At the LDA level, tetragonal InP (indium phosphide) (P42/mnm, no. 136) shows a volume per atom of 26.3 A^3/atom. As measured, InP (F-43m) has a volume of 25.03 Å³/atom (diffraction).

According to HSE06, orthorhombic IrPd5Mo2 (Amm2, no. 38) has a volume per atom of 14.6 A^3/atom.

According to LDA+U, tetragonal Sc2PSb (P4/mmm, no. 123) has a volume per atom of 20.8 A^3/atom.

At the PBEsol level, monoclinic Ag3CuRh (Cm, no. 8) shows a volume per atom of 15.0 A^3/atom.

At the PBEsol level, orthorhombic In3Cd2NaBa6 (Immm, no. 71) (ε_biax = -1% in the (010) plane) shows a volume per atom of 36.6 A^3/atom.

According to rSCAN, In2AlNAs2 (P3m1) has a volume per atom of 21.8 A^3/atom.

At the PET-OMat-S (machine-learned potential) level, Pd4Au3Al (I4/mmm) shows a volume per atom of 16.1 A^3/atom.

According to HSE06, orthorhombic CdHg4Se2Te3 (Imm2, no. 44) (ε_biax = +1% in the (010) plane) has a volume per atom of 33.2 A^3/atom.